Simulation summary

Within PBE+D3, NbRh3 (Pm-3m) is found to have a volume of 14 Å³ per atom. Measurements on it find a volume of 14.34 Å³/atom (diffraction).
TiBa2Ge2O8 (No. 35) was studied in r2SCANh, where its electronic permittivity equals 3.15.
CdCl2-type NiCl2 (R-3m) was studied in r2SCAN0, where its lattice constant a equals 3.485 Å and its lattice constant c equals 18.099 Å. Measurements on NiCl2 (R-3m) find a = 3.47 Å.
Within revPBE, zinc-blende ZnS (F-43m) is found to have a longitudinal speed of sound of 5.23 km/s, a transverse speed of sound of 2.88 km/s and a Debye temperature of 344 K. In experiments on it, the longitudinal speed of sound is 5.51 km/s (β), the transverse speed of sound is 2.56 km/s (sphalerite) and the Debye temperature is 315 K (zincblende).
CdO (Fm-3m) was studied in rVV10, where its lattice constant a equals 4.783 Å. Measurements on CdO (Fm-3m) find a = 4.71 Å (NaCl type).
Within HSE06+D3, diamond cubic Si (Fd-3m) (remark: of the electrons alone, at long wavelengths) is found to have a refractive index of 3.33 and a birefringence of 0.000. When it is measured, the refractive index is 3.4 (rounded).
Within rev-vdW-DF2, Nd10OSe14 (No. 142) is found to have a volume of 25 Å³ per atom. As measured, it has a volume of 25.10 Å³/atom (293 K, diffraction).
TiOCl (No. 59) was studied in r2SCAN+D4, where its elastic constant C33 equals 27.2 GPa, its elastic constant C44 equals 10.3 GPa and its elastic constant C66 equals 49.9 GPa.
Within BLYP, skutterudite Ru4CeP12 is found to have a lattice constant a of 8.245 Å. In the lab, it shows a = 8.038 Å (filled skutterudite).
EuCdGeS4 (Ama2) was studied in PBEsol, where its calculated least direct gap equals 0.23 eV. Experiment gives it a band gap of 2.5 eV (orthorhombic).
alpha-AuTi was studied in rev-vdW-DF2, where its lattice constant a equals 3.329 Å and its lattice constant c equals 6.059 Å. In experiments on it, a = 3.335, c = 6.028 Å.
Within PBEsol, LiIn (Fd-3m) is found to have an energy of formation of -0.3 eV per atom.